Calculated properties

| Compound | Space group | System | Theory | Remark | Result | expt. |
|---|---|---|---|---|---|---|
| CaFeBiHfO6 | R3 | - | DFT (LDA) | not the ground state | largest spin moment on one atom 3.864 μB | - |
| scheelite-type ScVO4 | I41/a | -1.5% biaxial strain in the (001) plane | DFT-PBEsol | without LO-TO splitting | highest zone-center phonon frequency 839 cm-1 | unstrained ScVO4 (I41/a): highest zone-centre phonon = 826.1 cm⁻¹ (powder, Raman) |